First-principles data

[HSE06 hybrid DFT] cubic SrMnO3: electronic permittivity = 7.28, refractive index = 2.70, birefringence = 0.000, reflectance below the gap = 0.211, electronic polarisability = 8.85 Å³ per formula unit; vs experiment: electronic permittivity 7.6 (cubic perovskite, ceramic, 300 K, infrared reflectivity above the phonon frequencies)
[HSE06 hybrid DFT] CaScO(BO3) (space group Pnma): electronic permittivity = 3.17, refractive index = 1.78, birefringence = 0.026, reflectance below the gap = 0.079, electronic polarisability = 8.08 Å³ per formula unit
[r2SCAN meta-GGA] Tl3InF6 (space group Fm-3m, #225) (remark: has imaginary modes): electronic permittivity = 3.08, refractive index = 1.76, birefringence = 0.000, reflectance below the gap = 0.075, electronic polarisability = 19.7 Å³ per formula unit, highest polar longitudinal frequency = 491 cm-1; vs experiment: refractive index 1.746 (cubic, single crystal, at 589 nm)
[HSE06 hybrid DFT] marcasite NaO2: electronic permittivity = 2.08, refractive index = 1.44, birefringence = 0.099, reflectance below the gap = 0.033, electronic polarisability = 2.49 Å³ per formula unit
[HSE06 hybrid DFT] LaCrRuO6 (space group P-1, #2): electronic permittivity = 5.74, refractive index = 2.40, birefringence = 0.497, reflectance below the gap = 0.169, electronic polarisability = 17.1 Å³ per formula unit
[HSE06 hybrid DFT] BaMg2V2O8 (space group R-3, #148): electronic permittivity = 3.41, refractive index = 1.85, birefringence = 0.000, reflectance below the gap = 0.088, electronic polarisability = 17.7 Å³ per formula unit
[HSE06 hybrid DFT] Rb3NpO4(OH)2·3H2O (space group C2/c): electronic permittivity = 2.53, refractive index = 1.59, birefringence = 0.084, reflectance below the gap = 0.052, electronic polarisability = 21.2 Å³ per formula unit
[HSE06 hybrid DFT] BaSrTiS4 (space group P21/m): electronic permittivity = 4.73, refractive index = 2.17, birefringence = 0.046, reflectance below the gap = 0.137, electronic polarisability = 24.7 Å³ per formula unit
[r²SCAN and r²SCAN+rVV10] Na3ErCl6 (space group P2_1/c, #14): electronic permittivity = 2.69, refractive index = 1.64, birefringence = 0.009, reflectance below the gap = 0.059, electronic polarisability = 20.7 Å³ per formula unit, highest polar longitudinal frequency = 301 cm-1
[r²SCAN and r²SCAN+rVV10] PtP2O6F2 (space group P-3): electronic permittivity = 3.23, ionic permittivity = 1.69, refractive index = 1.80, birefringence = 0.263, reflectance below the gap = 0.081, electronic polarisability = 13.8 Å³ per formula unit
[HSE06 hybrid DFT] ZnInAlS4 (space group I-4, #82): electronic permittivity = 4.91, refractive index = 2.22, birefringence = 0.013, reflectance below the gap = 0.143, electronic polarisability = 21.5 Å³ per formula unit
[r2SCAN meta-GGA] Ga2AlN3 (space group Imm2): electronic permittivity = 5.00, ionic permittivity = 4.18, refractive index = 2.24, birefringence = 0.005, reflectance below the gap = 0.146, electronic polarisability = 9.05 Å³ per formula unit
[r²SCAN+U and PBEsol+U] SrCrP2O7 (space group P2_1/c, #14): electronic permittivity = 3.00, ionic permittivity = 4.30, refractive index = 1.73, birefringence = 0.031, reflectance below the gap = 0.072, electronic polarisability = 13.5 Å³ per formula unit
[HSE06 hybrid DFT] BaHf(BO3)2 (space group R-3, #148): electronic permittivity = 3.07, refractive index = 1.75, birefringence = 0.125, reflectance below the gap = 0.075, electronic polarisability = 12.7 Å³ per formula unit
[HSE06 hybrid DFT] Ba2ScO3F (space group I4mm, #107): electronic permittivity = 3.48, refractive index = 1.87, birefringence = 0.034, reflectance below the gap = 0.091, electronic polarisability = 12.6 Å³ per formula unit
[r²SCAN and r²SCAN+rVV10] BaBi2O4 (space group R-3m, #166): electronic permittivity = 4.65, ionic permittivity = 6.93, refractive index = 2.16, birefringence = 0.217, reflectance below the gap = 0.134, electronic polarisability = 18.6 Å³ per formula unit
[HSE06 hybrid DFT] Sr2SnGeSe4 (space group P2/m): electronic permittivity = 8.42, refractive index = 2.90, birefringence = 0.301, reflectance below the gap = 0.238, electronic polarisability = 37.8 Å³ per formula unit
[r2SCAN meta-GGA] GaSnO(BO3) (space group Pnma, #62): electronic permittivity = 4.12, ionic permittivity = 8.23, refractive index = 2.03, birefringence = 0.144, reflectance below the gap = 0.115, electronic polarisability = 10.3 Å³ per formula unit
[r²SCAN+U and HSE06] RbFe(HPO3)2 (space group P6_3mc, #186): electronic permittivity = 2.81, ionic permittivity = 4.58, refractive index = 1.68, birefringence = 0.141, reflectance below the gap = 0.064, electronic polarisability = 14.2 Å³ per formula unit
[r2SCAN meta-GGA] Hg3S2F2 (space group I2_13, #199): electronic permittivity = 5.25, ionic permittivity = 17.7, refractive index = 2.29, birefringence = 0.000, reflectance below the gap = 0.154, electronic polarisability = 19.2 Å³ per formula unit
[HSE06 hybrid DFT] La2CoPtO6 (space group P2_1/c, #14): electronic permittivity = 5.41, refractive index = 2.33, birefringence = 0.024, reflectance below the gap = 0.159, electronic polarisability = 18.0 Å³ per formula unit
[r²SCAN and r²SCAN+rVV10] Ga2Te5 (space group Cc, #9): electronic permittivity = 13.0, ionic permittivity = 24.8, refractive index = 3.61, birefringence = 1.054, reflectance below the gap = 0.321, electronic polarisability = 43.3 Å³ per formula unit
[HSE06 hybrid DFT] NASICON-type RbHf2(PO4)3: electronic permittivity = 2.70, refractive index = 1.64, birefringence = 0.028, reflectance below the gap = 0.059, electronic polarisability = 22.8 Å³ per formula unit
[HSE06 hybrid DFT] Ba2Bi2O2Se3 (space group C2/m, #12): electronic permittivity = 7.89, refractive index = 2.81, birefringence = 1.014, reflectance below the gap = 0.226, electronic polarisability = 39.4 Å³ per formula unit